Computed values

At the r2SCAN, against HSE06's band edges level, Li on Mg's site in Mg2GeSe4 [Pnma] shows an E_C − E_D of 1.91 eV, an acceptor level above the VBM of 0.56 eV and a deepest defect transition level, from the nearer of the VBM and CBM of 0.56 eV. At the r²SCAN level, orthorhombic SrDy2O4 [No. 62] shows an optical dielectric constant of 3.90, a frequency of the lowest-lying optic mode at the zone centre of 58 cm-1 and an ω_max(Γ) with LO–TO splitting of 625 cm-1. According to r²SCAN, tetragonal BeZnGe2As4 [No. 82] has a largest principal value of the r2SCAN BTE lattice thermal conductivity tensor at room temperature of 28.92 W/m·K. At the perturbation theory (r2SCAN) level, HgCdTe2 [P-4m2] shows an ε_∞ (AMSET input) of 10.7. At the r2SCAN+U level, orthorhombic YMoO3 [No. 62] shows a net magnetization μ_0M due to spin canting of 19.7 mT. At the HSE level, trigonal InGaN2 [No. 156] shows a calculated lowest direct bandgap of 1.45 eV, a density ρ of 6.59 g/cm3 and a decomposition energy (negative if stable) of 119 meV atom⁻¹. Experimentally, In0.5Ga0.5N (alloy, wurtzite, P63mc) has a band gap of 1.75 eV (film, 295 K, optical absorption). At the HSE level, tetragonal HgBeSe2 [No. 122] shows a calculated electronic band gap of 1.89 eV. According to HSE, monoclinic CaZrGe2O7 [No. 5] has a calculated lowest direct bandgap of 6.00 eV and a calculated band gap including spin-orbit coupling of 6.00 eV. According to Boltzmann equation in the hybrid HSE06, trigonal BaTa2O6 (barium metatantalate) [No. 162] (temperature: 300) has a direction-averaged lattice thermal conductivity κ_lat at room temperature from the HSE06 phonon BTE of 3.41 W/m·K, a κ_L along the lowest-κ direction at room temperature (HSE06, BTE) of 1.82 W/m·K, a κ_ph anisotropy ratio (max/min, 300 K, HSE06-BTE) of 2.32, an average phonon linewidth as a percentage of frequency at room temperature from a BTE calculation at the HSE06 level of 2.62 % and a wave-like tunneling fraction of κ_L at room temperature from the Boltzmann transport equation with HSE06 of 7.24 %. At the r²SCAN level, a (201)-oriented tetragonal Sc2MgGe2 surface [No. 127] shows a specific surface energy of 1.30 J/m². According to phonons at Γ and the response to a field (r2SCAN+rVV10), orthorhombic Ca3AsN [No. 62] has a static relative permittivity supplied to AMSET of 24.0 and an effective polar optical phonon energy ħω_po of 37 meV. At the Boltzmann equation in r2SCAN level, chalcopyrite BeGeN2 (temperature: 300) shows an average lattice thermal conductivity at room temperature from the Boltzmann transport equation with r2SCAN of 78.85 W/m·K, a lattice thermal conductivity along the least conductive direction at room temperature (r2SCAN) of 74.2 W/m·K, a κ_L anisotropy (max/min) at room temperature from the r²SCAN phonon BTE of 1.19, a mean relative spectral width of the phonon modes at room temperature from Boltzmann transport theory at the r²SCAN level of 0.23 % and a relative coherence contribution to the lattice thermal conductivity at room temperature (BTE, r2SCAN) of 0.39 %. According to r²SCAN, tetragonal KGa3 [No. 119] has a largest principal value of the r2SCAN BTE lattice thermal conductivity tensor at room temperature of 1.36 W/m·K. At the r²SCAN level, orthorhombic Cs2ZnBr4 (cesium tetrabromozincate) [No. 62] shows a formation energy of -1.69 eV per atom. According to r²SCAN, the (11-20) surface of Y6MnBi2 [P-62m] has a specific surface energy of 0.94 J/m². According to Boltzmann equation in r2SCAN, YFeSbO6 [C2] (remark: without scattering by spins) has a κ_L anisotropy (max/min) at room temperature from the r²SCAN phonon BTE of 1.31, a lattice thermal conductivity along the least conductive direction at room temperature (BTE, r2SCAN) of 6.72 W/m·K and a mean phonon thermal conductivity at room temperature calculated with the r2SCAN functional of 7.9 W/m·K. According to r²SCAN, monoclinic CaNiSn [No. 14] has a magnetization M of 0.00 μB/atom. According to HSE, monoclinic AgAuO2 [No. 14] (temperature: 300) has a κ_L,c (300 K, BTE, HSE06) of 12.03 W/m·K. According to r2SCAN+rVV10, monoclinic Mg2CdS3 [No. 9] has a magnetization M of 0.00 μB/atom. At the r2SCAN+rVV10 level, zinc gallate spinel shows a magnetization M of 0.00 μB/atom. At the r2SCAN+U level, cubic Mn3Al2Ge3O12 [No. 230] shows a density ρ of 4.96 g/cm3 and a decomposition energy (negative if stable) of -13 meV atom⁻¹. Experimentally, it has a density of 4.984 g/cm³ (garnet, X-ray density). At the r²SCAN level, magnesium metagermanate ilmenite (no spin) shows a volume of 9.7 Å3/atom. In the lab, MgGeO3 (R-3) shows a volume of 9.67 Å³/atom (diffraction). At the harmonic phonons (r2SCAN+U, with PBEsol+U's Born charges) level, orthorhombic LiTiVO4 [No. 74] shows a lowest q = 0 optical phonon wavenumber at the r2SCAN+U level (negative for an unstable mode) of 72 cm-1, a r2SCAN+U wavenumber of the highest optical mode at Γ excluding the non-analytical term of 641 cm-1, a wavenumber of the softest cell-doubling mode from r²SCAN+U (negative when imaginary) of -119 cm-1, a wavenumber of the largest imaginary mode at the r²SCAN+U level (written as negative, 0 if absent) of -119 cm-1 and a phonon ω_max (r2SCAN+U) of 696 cm-1. According to r²SCAN, tetragonal SrCoSi [No. 129] has a ρ(300 K) for 8 nm × 8 nm wire (r2SCAN, SOC-corrected where applicable) of 27.2 micro-ohm cm, a Drude relaxation time at room temperature (r2SCAN, with any spin-orbit correction) of 25.6 fs, a r2SCAN Ziman electron-phonon resistivity at 77 K, SOC-corrected where applicable of 2.43 micro-ohm cm, a ħω_p (r²SCAN) of 3.29 eV, a d ln ρ_e-ph/dT at room temperature (r2SCAN, SOC-corrected where applicable) of 0.381 % per K and a ratio of worst-direction to best-direction resistivity in r2SCAN, after any SOC correction of 1.32.